Computed values

Li2SiF6 [#149] by r²SCAN => ΔE_f -3.36 eV per atom; vs observed: Li2SiF6 (P321): formation enthalpy -704.4 kcal/mol (298 K)
RbNa2Mo3As3 [#11], nonmagnetic calculation by r²SCAN => bulk modulus B 37 GPa
MnGeO4 [P21/c] by r²SCAN+U => ρ 5.69 g/cm³, formation energy ΔE_cp relative to the most competing phases 0 meV/atom
RbInSn2Te6 [#1] by r²SCAN => ρ 4.90 g/cm³, formation energy ΔE_cp relative to the most competing phases -1 meV/atom, energy of cohesion 2.80 eV per atom
Li6CoAl3 [#25] by GGA-PBE => ρ 1.90 g/cm³, formation energy ΔE_cp relative to the most competing phases 42 meV/atom, energy of cohesion 2.68 eV per atom, density of states at the Fermi level 0.40 per eV per atom
NbS2 [#187] by r²SCAN+rVV10 => theoretical E_g 0.00 eV; vs observed: NbS2 (P63/mmc): band gap 0 eV (a metal, no gap)
NaYC2O6 [#3] by the learned potential PET-MAD, at its own relaxed structure and not DFT's => average atomic volume at the MLIP-relaxed geometry 16.15 Å³ per atom, formation energy E_f from a purely MLIP-based relaxation -2.229 eV per atom, energy above hull (E_hull) from relaxation with only a machine learning interatomic potential 57 meV/atom
MgIn2Se4 [Fd-3m], gap: G0W0, wavelength: 480, thickness: 500 by r²SCAN+rVV10 with independent particles and G0W0's gap, where absorption reaches 1 per μm (remark: 0.42 eV above the gap) => optical absorption edge taken at α = 1 μm⁻¹ 2.50 eV
CsAgCl2 [#129] by HSE => ΔE_f -1.38 eV per atom
FeTiO3 [#71] by r²SCAN+U => highest magnetic moment on any atom 3.70 μ_B, saturation magnetic polarisation J_s 0.45 T, energetic preference for ferromagnetism over the lowest-lying alternative ordering -9 meV per magnetic atom; vs observed: FeTiO3 (R-3): ordered moment 4 μB (for Fe, approximate, neutron diffraction)
Rb2BiAuO4 [P-1] by r²SCAN => bulk modulus B 28 GPa
BeCr3O6 [#4] by r²SCAN+U => cell volume per atom 9.2 Å³ per atom
LiAlO2 [#122] by HSE => theoretical E_g 6.96 eV
EuRhSi [I41md] by r²SCAN => total magnetic moment per atom 0.00 μ_B/atom
NaCaSb [#216] by r²SCAN => ΔE_f -0.96 eV per atom
CsCdH3 [#221] by r²SCAN => ΔE_f -0.06 eV per atom
CuAu2RhO4 [#10] by r²SCAN => ΔE_f -0.55 eV per atom
Y2GeTe [#141] by GGA-PBE => total magnetic moment per atom 0.00 μ_B/atom
Cs3MnCl5 [I4/mcm] by r²SCAN+U+rVV10 => theoretical direct band gap 5.01 eV
Cs2ThBr6 [#225] by r²SCAN => ε_∞ (r2SCAN) 3.09
ordered CoSe0.5S1.5 [#4], transition: Curie by PBE linear response => θ_CW (linear response) 431 K, magnon bandwidth from linear-response theory 327 meV
GeNb2O7 [#15] by r²SCAN => ΔE_f -2.52 eV per atom
NaBeAlF6 [#163] by r²SCAN => theoretical E_g 9.11 eV
Pb2NiO4 [#2] by r²SCAN+U => ΔE_f -1.15 eV per atom